Calculated properties

[optB88-vdW] TaSSe (space group P6_3mc): near-Fermi-level density of states (DOS, window half-width ≈ 0.2 eV) = 0.824 states/eV per atom
[MACE-MPA-0 (machine-learned potential)] Ti5Ge3 (space group P63/mcm), -2% biaxial strain in the (11-20) plane: strain-induced change in total energy = 9.400 meV/atom, average in-plane stress (σxx + σyy)/2 (tensile > 0) = -4.804 GPa
[PET-MAD-S 1.6 (machine-learned potential)] Fe2S3 (space group R-3c), +3% uniaxial strain along [0001]: average volume per atom = 13.7 Å^3/atom
[GW (G0W0 from PBE)] LaAgO2 (space group R-3m), at 10 GPa: calculated Eg = 3.73 eV
[DFT (PBEsol)] Chevrel phase Mo6CaS8, +1.6% uniaxial strain along [0001] (remark: doubtful): near-Fermi-level density of states (DOS, window half-width ≈ 0.4 eV) = 0.454 states/eV per atom
[SevenNet-0 (machine-learned potential)] RuNiGe2 (space group P4/mmm): min. optical phonon freq. at Γ (imag. as negative) = -59.56 1/cm
[Stillinger-Weber (force field)] Hg2STe (space group P-4m2), on the lattice of Cd2STe: bulk modulus B = 51 GPa
[DFT (PBE)] Bi2S3, sheet, +6% uniaxial strain along a shortest lattice vector, other dimensions held: average nearest-neighbor distance ⟨dNN⟩ = 2.794 angstrom, thickness d from the bottommost to the topmost atom = 6.413 angstrom, shortest bond length from Bi to its first coordination sphere = 2.739 angstrom, maximum first-shell bond length around bismuth = 3.042 angstrom
[rev-vdW-DF2] H12CuPbN2O6 (space group P-1) (remark: doubtful): reciprocal of the direction-averaged inverse hole effective mass = 3.930 m0
[DFT (PBEsol)] FeVO4-II: lattice parameter a = 5.618 angstrom, cell parameter along the b axis = 8.200 angstrom, c = 6.099 angstrom, crystallographic density Dx = 4.037 g/cm^3, average nearest-neighbor distance ⟨dNN⟩ = 1.749 angstrom [measured: a = 5.628, b = 8.272, c = 6.112 Å (diffraction, on the paper's own axes); FeVO4 (P-1): density 3650 kg/m³]
[DFT (PBE)] L10 MgIn, -2% biaxial strain in the (110) plane: min. optical phonon freq. at Γ (imag. as negative) = 122.0 1/cm
[DFT (PBEsol)] PbFCl (space group P63/mmc), -1% uniaxial strain along [0001]: reciprocal of the direction-averaged inverse hole effective mass = 0.776 m0, strain-induced change in total energy = 0.353 meV/atom, tension-positive uniaxial stress = -0.325 GPa
[DFT (PBEsol)] NaNbN2 (space group R-3m), +1% biaxial strain in the (0001) plane (remark: doubtful): reciprocal of the direction-averaged inverse hole effective mass = 0.308 m0
[HSE06@PBE] 14H-SiC: calculated minimum direct band gap = 3.987 eV [measured: SiC (3C, F-43m): smallest direct gap 6.0 eV (298 K)]
[DFT (PBE)] orthorhombic perovskite BaTiO3, -1% biaxial strain in the (001) plane: average volume per atom = 13.1 Å^3/atom [measured: unstrained BaTiO3 (Amm2): volume 12.87 Å³/atom (diffraction)]
[DFT (PBEsol)] K2HgO2 (space group I4/mmm), -0.5% uniaxial strain along [110]: calculated minimum direct band gap = 2.184 eV
[DFT (PBE)] TiVC2 (space group R-3m): average volume per atom = 9.6 Å^3/atom
[DFT-LDA] Pb2InN (space group Cmcm): calculated Eg = 0.00 eV
[PET-OMAD-S (machine-learned potential)] Ge3Si (space group P3m1), +1.2% uniaxial strain along [1-100]: average volume per atom = 22.1 Å^3/atom
[PET-MAD-S 1.6 (machine-learned potential)] CdBi2 (space group I4_122): min. optical phonon freq. at Γ (imag. as negative) = 23.13 1/cm
[DFT (PBE)] TiZrN2 (space group P-6m2): near-Fermi-level density of states (DOS, window half-width ≈ 0.2 eV) = 0.289 states/eV per atom, average Fermi velocity = 4.084 10⁵ m/s
[MACE-MPA-0 (machine-learned potential)] In4Ga2PAs5 (space group P3m1), at 3 GPa: average volume per atom = 25.9 Å^3/atom
[DFT-LDA] Fe4CoPd (space group Pm), on the lattice of Fe4CoNi: near-Fermi-level density of states (DOS, window half-width ≈ 0.2 eV) = 0.979 states/eV per atom, spin polarization around the Fermi energy = -6.56 %, largest local spin magnetic moment μ_spin = 2.528 Bohr magnetons
[SevenNet-0 (machine-learned potential)] TaNbO5 (space group Pmc2_1), -1.5% biaxial strain in the (010) plane: average volume per atom = 18.3 Å^3/atom